DFT-PBE gives LaCoO2Se (Pmm2) a volume of 16 Å³ per atom.

DFT (LDA) predicts that intermetallic NbW (Pm-3m) has a volume of 16 Å³ per atom.

PET-OMat-S (machine-learned potential) gives GaAlAsSb (Pmm2) a volume of 27 Å³ per atom.

PW91 predicts that GeSi$_{3}$O$_{8}$ (P2/m) has a volume of 8 Å³ per atom.

MACE-MPA-0+D3(BJ) (machine-learned potential) predicts that tetragonal CsReO4 (I41/amd) has a volume of 23 Å³ per atom.

SevenNet-l3i5 (machine-learned potential) gives platinum palladium silicide (PtPd$_{3}$Si$_{4}$) (P4mm) a volume of 15 Å³ per atom.

DFT-PBEsol gives hafnium zirconium oxide (HfZr$_{3}$O$_{8}$) (I-42m) (at 3 GPa) a volume of 11 Å³ per atom.

optB88-vdW gives cubic lead(II) titanate a volume of 13 Å³ per atom. When PbTiO3 (P4mm) is measured, the volume is 12.66 Å³/atom (90 K, diffraction).

DFT-PBEsol predicts that Sc2AlP3 (P-6m2) (at 10 GPa) has a volume of 16 Å³ per atom.

DFT (LDA) gives lanthanum rhodium germanide (LaRhGe$_{3}$) (I4mm) a volume of 19 Å³ per atom.

DFT-PBEsol predicts that TaWCN (Pmm2) has a volume of 11 Å³ per atom.

r2SCAN+D4 gives In$_{2}$GaPAs$_{2}$ (Cm) (+1% biaxial strain in the (001) plane) a volume of 26 Å³ per atom.